Simulation summary

Ti3C in Pnma | DFT-PBEsol | bulk modulus 162 GPa
lead(II) zirconate in R-3c | SevenNet-0+D3(BJ) (machine-learned potential) | volume 14.4 Å³/atom; vs experimental value: PbZrO3 (Pbam): volume 14.25 Å³/atom (300 K, diffraction)
Hf2CSe MAX phase, +2.4% biaxial strain in the (0001) plane | WC | density of states within about 0.2 eV of the Fermi level 0.184 states/eV per atom
C3H7NO2Te in P212121 | r2SCAN+D3(BJ) | density 2.453 g/cm³ | mean distance to the nearest neighbour 1.194 Å | lattice constant a 5.359 Å | lattice constant b 8.560 Å | lattice constant c 12.79 Å | mean distance from the Te site to its first shell of neighbours 1.682 Å